C6H14Cl4N4 [Pnnm] was studied in r²SCAN+rVV10, where its V/N equals 10 Å³/atom. In experiments on C6H14Cl4N4 (Pnnm), the volume is 10.22 Å³/atom (150 K, diffraction).

Ni2Pt3 [#166] was studied in DFT (r2SCAN), where its V/N equals 14 Å³/atom.

C6H21Cl3N2 [#4] was studied in r²SCAN+rVV10, where its V/N equals 9 Å³/atom. Experimentally, it has a volume of 9.87 Å³/atom (diffraction).

LuFeH5 [#63] was studied in DFT (r2SCAN), where its V/N equals 7 Å³/atom.

MnZrSe3 [#11] was studied in r²SCAN+rVV10, where its V/N equals 23 Å³/atom.

Pr2Co15Ga2 [R-3m] was studied in DFT (r2SCAN), where its V/N equals 13 Å³/atom.

TmOsB4 [#55] was studied in DFT (r2SCAN), where its V/N equals 10 Å³/atom.

Sr2IrPtIn4 [#38] was studied in DFT (r2SCAN), where its V/N equals 24 Å³/atom.

Ca6GaSn2 [#189] was studied in DFT (r2SCAN), where its V/N equals 31 Å³/atom.

WTe3O12 [#2] was studied in DFT (r2SCAN), where its V/N equals 12 Å³/atom.

CsCuPuS3 [#63] was studied in r²SCAN+rVV10, where its V/N equals 26 Å³/atom.

Within r²SCAN+rVV10, Na2SiSe4 [C2/m] is found to have a V/N of 26 Å³/atom.